Calculated properties

Compound; Symmetry; System; experiment; Method; Remark; Result
VTi3O8; Cm, no. 8; +2% biaxial (001) strain at constant perpendicular cell length; -; GGA-PBEsol; -; "highest spin moment of any atom 0.661 Bohr magnetons; avg. in-plane stress (+ = tension) 8.070 GPa"
GdNaO2; I41/amd, no. 141; +3% (001) biaxial strain; -; r²SCAN0; -; highest spin moment of any atom 6.905 Bohr magnetons
Ta2NiCd2O8; C2/c, no. 15; -; -; r²SCAN; -; highest spin moment of any atom 1.710 Bohr magnetons
Cr2Sr3Ge4O14; P1, no. 1; -; -; r²SCAN; -; highest spin moment of any atom 2.750 Bohr magnetons
grattarolaite (Fe3PO7); R3m, no. 160; -; ordered moment 4.14 μB (for Fe, at 4.5 K, by neutron diffraction, on a powder); r²SCAN; not the ground state; highest spin moment of any atom 4.166 Bohr magnetons
delafossite CrCuO2; -; -; ordered moment 2.8 μB (single crystal, for Cr, 5 K, neutron diffraction); DFT-LDA; not the ground state; highest spin moment of any atom 2.748 Bohr magnetons
SbFeO3; R3c; -0.5% biaxial strain in the (0001) plane; -; revTPSS; -; highest spin moment of any atom 3.750 Bohr magnetons
In2MoKF6; Fm-3m, no. 225; -; -; GGA-PBEsol; -; highest spin moment of any atom 2.484 Bohr magnetons
MnHgTe2; R3m, no. 160; -; -; GGA-PBEsol; not the ground state; highest spin moment of any atom 4.298 Bohr magnetons
NiFe3; Pm-3m, no. 221; in the unit cell of Fe3Pd; -; GGA-PBEsol; -; highest spin moment of any atom 2.714 Bohr magnetons
Ba2TiRuO6; P4/mmm; -1.5% biaxial strain in the (001) plane; -; GGA-PBEsol; doubtful; highest spin moment of any atom 0.023 Bohr magnetons
CoRbAsO4; Pna21, no. 33; -; -; PBE+U; -; highest spin moment of any atom 2.700 Bohr magnetons
AlFeLa2O6; P4/mmm, no. 123; -; -; GGA-PBE; doubtful; highest spin moment of any atom 2.053 Bohr magnetons
K3Mn2Cl7; I4/mmm; -; -; DFT-LDA; -; highest spin moment of any atom 4.405 Bohr magnetons
NiBrI; R3m, no. 160; +4.5% (0001) biaxial strain; -; rev-vdW-DF2; -; "highest spin moment of any atom 1.249 Bohr magnetons; strain energy 27.38 meV atom⁻¹; avg. in-plane stress (+ = tension) 3.650 GPa"
Ge2VBiS5; P3m1, no. 156; -; -; DFT-LDA; -; highest spin moment of any atom 2.391 Bohr magnetons
WCoB; Pnma; -; -; GGA-PBE; -; highest spin moment of any atom 0.000 Bohr magnetons
corundum-type V2O3; -; -; ordered moment 1.2 μB (for V); r²SCAN; -; highest spin moment of any atom 1.883 Bohr magnetons
SbInNi2O6; R3, no. 146; -; ordered moment 1.89 μB (for Ni, at 1.7 K, by neutron diffraction, on a powder); GGA-PBEsol; not the ground state; highest spin moment of any atom 1.557 Bohr magnetons
beta-CrPO4; -; -3% (001) biaxial strain; CrPO4 (Cmcm): ordered moment 2.55 μB (for Cr, give or take 0.1, at 5 K, by neutron diffraction, on a powder); rSCAN; not the ground state; highest spin moment of any atom 2.858 Bohr magnetons
AgRu; P4/mmm, no. 123; -; -; GGA-PBE; doubtful; highest spin moment of any atom 0.212 Bohr magnetons
CoAg6O4; P63mc, no. 186; -; -; PBE+U; -; highest spin moment of any atom 2.600 Bohr magnetons
NiFeSr3O6; R-3c, no. 167; -; -; r²SCAN; -; highest spin moment of any atom 4.050 Bohr magnetons
Cu4Mn2Sc3Si6; Immm, no. 71; -; -; GGA-PBE; -; highest spin moment of any atom 2.930 Bohr magnetons
Zn2Cr2SiO7; P-421m; -; -; r²SCAN; -; highest spin moment of any atom 2.850 Bohr magnetons
FeNaKF4; I4mm, no. 107; under uniaxial strain of -1% in the [001] direction; -; GGA-PBEsol; -; "highest spin moment of any atom 3.226 Bohr magnetons; strain energy 0.345 meV atom⁻¹; σ_uniaxial (tensile > 0) -0.778 GPa"
TaZnNdCaO6; F-43m, no. 216; -; -; LAK; -; highest spin moment of any atom 2.949 Bohr magnetons
CoLi3Rb2O4; Ibam, no. 72; -; -; r²SCAN; -; highest spin moment of any atom 2.880 Bohr magnetons
FeMn2SO7; Cm; -; -; PBE+U; -; highest spin moment of any atom 4.400 Bohr magnetons
CrF2; P21/c, no. 14; -1.2% (100) biaxial strain; unstrained CrF2 (monoclinic distorted rutile, P21/c): ordered moment 3.6 μB (for Cr, neutron powder diffraction); PBEsol+U; -; highest spin moment of any atom 3.102 Bohr magnetons
VNaO2; R-3m, no. 166; +3% (001) biaxial strain; unstrained VNaO2 (C2/m): ordered moment 0.98 μB (powder, for V); PBE+U; not the ground state; highest spin moment of any atom 1.745 Bohr magnetons
FeIn2F4; I4/mmm, no. 139; -; -; HSE; -; highest spin moment of any atom 3.524 Bohr magnetons